Au2Si [Cmcm] was studied in sX-LDA (remark: doubtful: it includes the strain energy of another functional's geometry), where its total-energy difference E − E_Fm3̄m equals 0.93 meV per atom.

Cd3Zn4Se7 [R3m] (+2% biaxial strain in the (0001) plane, other dimensions held) was studied in MACE-MPA-0+D3(BJ) (machine-learned potential) (remark: without LO-TO splitting), where its top zone-centre optical mode equals 220 1/cm.

Within r²SCAN, SbTe₅ [P2/m] (+1% (001) biaxial strain) is found to have a lowest optical phonon frequency at Γ (imaginary shown as negative) of -48.32 1/cm.

NiAs-type MgTe [P63/mmc] was studied in rev-vdW-DF2, where its calculated direct band gap equals 1.776 eV. Experiment gives MgTe (F-43m) a band gap of 3.6 eV.

Within MACE-MPA-0 (machine-learned potential), CsCa2InCl6 [R3] is found to have a lowest optical phonon frequency at Γ (imaginary shown as negative) of 32.79 1/cm.

Within HSE, LaNiCu2 [R-3m] is found to have a calculated E_gap of 0.0 eV.

Within r²SCAN, KNa2POS3 [Cm] (+1.5% biaxial strain in the (001) plane) is found to have an ε(0) of 7.

Within GGA-PBEsol, AuIn [I4₁/amd] (remark: without LO-TO splitting) is found to have a top zone-centre optical mode of 143 1/cm.

Within AM05, Au3Sn2In [P-6m2] (remark: doubtful: it relaxed to a cell whose proportions differ from the given one's by over 8%) is found to have a calculated E_gap of 0.0 eV.

K2AuH5 [I4mm] was studied in PET-OMat-S (machine-learned potential) (remark: without LO-TO splitting), where its top zone-centre optical mode equals 2002 1/cm.

Within r²SCAN, Cs₄Cd₂SnSi [Amm2] (at the lattice parameters of Cs₄Zn₂SnSi) is found to have a lowest optical phonon frequency at Γ (imaginary shown as negative) of 34.23 1/cm.

Within PET-OMat-S (machine-learned potential), YNbGe [P4/nmm] is found to have a volume per atom of 21 Å3/atom.